First-principles data

crystal  space group  system  functional  remark  result  experimental value
monoclinic hafnium(IV) oxide  No. 14  on the r2SCAN structure  RPA  -  cohesive energy 7.53 eV per atom  cohesive energy 7.6959 eV per atom (monoclinic, 0 K)
CoPS3 (cobalt thiophosphate)  No. 12  -  MS2  -  volume 19.1 Å³/atom  -
SrMgSnSe4  Fdd2  -  B3LYP  -  calculated least direct gap 3.07 eV  -
lanthanum gold germanide LaAu2Ge2  No. 139  -  optB86b-vdW  -  longitudinal speed of sound 3.59 km/s; transverse speed of sound 1.75 km/s; Debye temperature 211 K  -
PbB4O7 (lead tetraborate)  No. 31  -  MS2  -  lattice constant a 10.833 Å; lattice constant b 4.446 Å; lattice constant c 4.235 Å  a = 10.86, b = 4.463, c = 4.251 Å (293 K, diffraction, on the paper's own axes)
calcite-type iron(III) borate  -  -  r²SCAN+rVV10  -  lattice constant a 4.617 Å; lattice constant c 14.412 Å  a = 4.626, c = 14.496 Å (calcite structure)
TlCl (thallium monochloride)  No. 221  on the r2SCAN+rVV10 structure  r²SCAN+rVV10 with independent particles and HSE06's gap, at 589 nm  -  refractive index 2.41; birefringence 0.000  refractive index 2.247 (at 589 nm, 298 K)
δ-Er2S3  P21/m  on the r2SCAN structure  DD-RSH-CAM  4f levels left out  calculated least direct gap 2.67 eV  band gap 2.58 eV (monoclinic, single crystal)
wolframite indium orthotantalate  -  on the r2SCAN structure  G₀W₀@r²SCAN, plus r²SCAN's shift by spin-orbit coupling  -  calculated band gap 5.70 eV  -
cubic boron monoarsenide  -  -  optB86b-vdW  -  isotropic shear modulus 126 GPa; isotropic Young's modulus 288 GPa; isotropic Poisson's ratio 0.142; elastic constant C11 269 GPa; elastic constant C12 66.4 GPa; elastic constant C13 66.4 GPa  shear modulus 128 GPa (zinc blende, single crystal, from measured elastic constants), Young's modulus 388 GPa (cubic, single crystal), Poisson's ratio 0.22 (cubic), C11 285 GPa (cubic, single crystal, 298 K), C12 79.5 GPa (cubic, single crystal, 298 K)
wurtzite aluminium nitride  No. 186  on the r2SCAN structure  hybrid DFT (HSE06)  -  calculated band gap 5.60 eV  band gap 6.0 eV (direct)
α-Al2O3  R-3c  -  SCAN  -  formation energy -3.37 eV/atom  formation enthalpy -1675 kJ/mol, or -3.473 eV/atom (298.15 K)
orthorhombic heptachromium tricarbide  -  -  optB88-vdW  -  formation energy -0.12 eV/atom  formation enthalpy -149.2 kJ/mol (298 K, adiabatic oxygen combustion calorimetry)
B1 lithium hydride  -  -  B3LYP  -  formation energy -0.53 eV/atom  formation enthalpy -21.6 kcal/mol, or -0.468 eV/atom (rock-salt)
barium yttrium gallium telluride Ba2YGaTe5  No. 36  on the r2SCAN+rVV10 structure  GLLB-SC  -  calculated band gap 1.00 eV  band gap 1.08 eV (powder, diffuse reflectance)
potassium copper niobium sulfide K2CuNbS4  No. 70  -  revPBE  -  volume 29.6 Å³/atom  volume 26.50 Å³/atom (diffraction)
hcp Tm  P63/mmc  -  optB86b-vdW  -  elastic constant C33 96.5 GPa; elastic constant C44 31.0 GPa; elastic constant C66 31.5 GPa  C33 81.5 GPa (ultrasonic velocities at room temperature), C44 28.2 GPa (ultrasonic velocities at room temperature)
K3CdB5O10  P21/c  on the r2SCAN structure  DD-r²SCANH with r²SCAN's spin-orbit coupling  -  calculated band gap 8.15 eV  -
CdMoTeO6 (cadmium telluromolybdate)  No. 113  on the r2SCAN+rVV10 structure  QSGW  -  calculated band gap 5.74 eV  band gap 3.59 eV (tetragonal)
orthorhombic Fe2CuS3  -  -  DFT (LDA)  it relaxed far from the starting structure  volume 14.2 Å³/atom  volume 18.65 Å³/atom (diffraction)
HgCr2S4  Fd-3m  -  r²SCAN+D3  D3 may have made this false  calculated least direct gap 0.46 eV  optical gap 1.4 eV (spinel, 298 K)
wulfenite (lead molybdenum oxide)  No. 88  -  hybrid DFT (HSE06)  -  lattice constant a 5.468 Å; lattice constant c 12.167 Å  a = 5.41, c = 12.08 Å
scheelite-type lead tungsten oxide  -  on the r2SCAN structure  PBEsol with its own U and V  -  calculated band gap 3.66 eV  optical gap 4.3 eV (exciton peak from polarized reflectivity)
LiI (lithium iodide)  No. 225  -  revPBE  -  bulk modulus 17 GPa  bulk modulus 17.3 GPa (ultrasonic)